Computed values

Task: estimate the MS2 result for trigonal AgAlSe2 in P3m1 (biaxially strained by -1.5% in the (0001) plane).
Answer: calculated electronic band gap 1.29 eV
As measured, unstrained AgAlSe2 (I-42d) has a band gap of 2.55 eV.

Task: estimate the r2SCAN+D3(BJ) result for HfZrSnS6 in Cm (+2% biaxial strain in the (001) plane, other dimensions held) (remark: without LO-TO splitting).
Answer: maximum zone-center phonon frequency (no LO-TO splitting) 331 cm-1

Q: What does PBE0 give for orthorhombic TiSiO4 in Cmmm (under 5 GPa)?
A: The calculated direct band gap is 3.444 eV.

Task: estimate the HISS+SOC result for tetragonal LuScZnIn in I4/mmm.
Answer: calculated electronic band gap 0.00 eV

Q: What does PET-OMAD-S (machine-learned potential) give for tetragonal CuIn3P2Se2 in P-4m2 (remark: without LO-TO splitting)?
A: The maximum zone-center phonon frequency (no LO-TO splitting) is 325 cm-1.

Task: estimate the DFT (PBEsol) result for cubic PdCu4Bi in F-43m (in the PdCu4Sb lattice) (remark: without LO-TO splitting).
Answer: maximum zone-center phonon frequency (no LO-TO splitting) 334 cm-1

Task: estimate the r2SCAN+SOC result for tetragonal Y6PdPtAg4 in I4/mmm.
Answer: calculated electronic band gap 0.00 eV

Task: estimate the optB88-vdW result for orthorhombic SrClI in Pnma.
Answer: calculated direct band gap 3.817 eV

Task: estimate the DFT (LDA) result for WC-type HfS in P-6m2 (biaxially strained by +2.4% in the (11-20) plane).
Answer: calculated electronic band gap 0.00 eV

Task: estimate the DFT (PBEsol) result for hexagonal RbSrCO3F in P-6m2 (in the KSrCO3F lattice) (remark: doubtful).
Answer: hole effective mass (harmonic mean over directions) 1.800 m_0

Task: estimate the PET-MAD-S 1.6 (machine-learned potential) result for monoclinic ordered Cd0.5Hg0.5S0.75Te0.25 in Pm.
Answer: θD from elastic constants 158.9 K

Q: What does ωB97X give for rhombohedral BaTiO3 (uniaxial strain ε = -0.8% along [1-100])?
A: The calculated electronic band gap is 8.65 eV.
In the lab, BaTiO3 (perovskite) shows a band gap of 3.2 eV (approximate, undoped).

Task: estimate the DFT (LDA) result for ZrCrAu8 in P4/m (on the lattice of ZrTiAu8).
Answer: density of electronic states g(E) within roughly 0.2 eV on either side of the Fermi level 0.424 states/eV per atom and maximum local spin moment 3.376 Bohr magnetons

Q: What does hybrid DFT (HSE06) give for Cd3Zn2Se2S2Te in Imm2?
A: The mass density is 5.194 g cm⁻³, the mean nearest-neighbor separation is 2.486 angstrom, the unit cell dimension a is 4.194 angstrom, the length of lattice vector b is 21.11 angstrom, the cell length c is 5.905 angstrom and the average distance from Se to its 4 nearest neighbors is 2.544 angstrom.

Task: estimate the DFT (PBEsol) result for rhombohedral ordered Mg0.5Zn0.5O in R3m.
Answer: volume 11.8 A^3/atom

Task: estimate the DFT (LDA) result for In2AlGaAs2Sb2 in Pm (on the lattice of In2AlGaP2Sb2) (remark: doubtful: the gap is so narrow that the bands may be crossed or inverted).
Answer: calculated direct band gap 0.104 eV

Task: estimate the optB88-vdW result for orthorhombic In2GaBSb3P in Pmm2 (remark: doubtful: it includes the strain energy of another functional's geometry).
Answer: energy relative to the composition-weighted average of In2GaBSb4 and In2GaBP4 in their Pmm2 forms 12.67 meV per atom

Task: estimate the HISS result for cubic HfAg2Zn in Fm-3m.
Answer: C44 67.54 GPa and νH 0.383

Q: What does hybrid DFT (HSE06) give for cubic Cd2ScZn in F-43m (remark: doubtful: it includes the strain energy of another functional's geometry)?
A: The E_form is -0.22 eV atom⁻¹.

Q: What does r2SCAN+D3(BJ) give for monoclinic Y2LuF3Br6 in C2/m?
A: The volume is 28.1 A^3/atom.

Q: What does DFT (r2SCAN) give for monoclinic ordered Mg0.25Zn0.75SiO3 in C2?
A: The mass density is 3.130 g cm⁻³, the mean nearest-neighbor separation is 1.682 angstrom, the unit cell dimension a is 10.87 angstrom, the length of lattice vector b is 10.86 angstrom, the cell length c is 5.457 angstrom and the β (conventional cell) is 120.1 deg.

Q: What does DFT (r2SCAN) give for cubic LiLuPdSn in F-43m (in the LiLuNiSn lattice)?
A: The calculated direct band gap is 1.139 eV.

Q: What does GFN1-xTB (tight binding) give for SnSi3Ge6 in Cm?
A: The lowest q = 0 optical phonon frequency ν_opt (minus sign if imaginary) is 38.17 cm-1.

Task: estimate the optB88-vdW result for orthorhombic IrPd2Al4 in Cmmm.
Answer: density of electronic states g(E) within roughly 0.2 eV on either side of the Fermi level 0.298 states/eV per atom